Computed values

crystal; space group; case; measured; method; remark; result
SnSSe; -; two-dimensional structure; -; DFT (r2SCAN); -; electron affinity (EA) 5.30 eV
Li2MnF6 (lithium manganese fluoride); P-31c; +1.5% uniaxial strain along [0001]; -; PBEsol+U; -; maximum spin magnetic moment on a single atom 2.857 Bohr magnetons
Ge15Si; Pm; at 2 GPa; -; DFT-PBEsol; -; volume per atom 22.1 Å^3/atom
Al4PAs3; R3m; +3% biaxial strain in the (0001) plane; -; GW (G0W0 from PBE); doubtful: the k-mesh, or the interpolation on it, may be too coarse; calculated band gap 1.84 eV
AgCu7O4 (silver copper oxide); C2/m; +3% biaxial strain in the (001) plane; -; DFT-PBE; -; calculated minimum direct band gap 0.513 eV
MnS2; Pnnm; -; MnS2 (pyrite, Pa-3): ordered moment = 5 μB (for Mn); DFT-PBE; -; "density of states within about 0.2 eV of the Fermi energy 0.294 states/eV per atom; maximum spin magnetic moment on a single atom 1.288 Bohr magnetons"
Ge7Si; Amm2; -; -; DFT-PBEsol; -; E_form 0.01 eV atom⁻¹
InAlSb2; Pmm2; -; -; DFT-PBE; -; "a 5.627 Å; unit-cell edge length b 5.804 Å; unit-cell edge length c 3.191 Å; mass per unit volume 6.141 g/cm³; mean nearest-neighbour (NN) spacing 2.953 Å"
Ti-Nb-Co compound TiNbCo4; F-43m; -; -; DFT-PBE; doubtful: it includes the strain energy of another functional's geometry; E_form -0.18 eV atom⁻¹
ZrRh; Pm-3m; -; volume = 17.89 Å³/atom (diffraction); DFT (r2SCAN); -; volume per atom 17.6 Å^3/atom
antiperovskite Co3InN; -; spins alternating (111) planes; -; DFT (LDA); -; net spin moment 0.00 μ_B/atom
TaRuCoAl; P4mm; -; -; DFT (r2SCAN); -; softest optical mode frequency at q = 0 (negative if unstable) 144.0 cm^-1
Zn5S4Se; R3m; +1% uniaxial strain along [1-100]; -; DFT-PBEsol; -; volume per atom 19.9 Å^3/atom
TiO2-II; -; +1% uniaxial strain along [001], other dimensions held; -; DFT-PBEsol; -; softest optical mode frequency at q = 0 (negative if unstable) 137.9 cm^-1
Hf2Zr5N7; C2/m; +2.4% biaxial strain in the (010) plane; -; DFT (LDA); -; density of states within about 0.4 eV of the Fermi energy 0.318 states/eV per atom
Sc4InAlN6 (scandium indium aluminum nitride); C2/m; +1% uniaxial strain along [001]; -; DFT (r2SCAN); -; volume per atom 11.2 Å^3/atom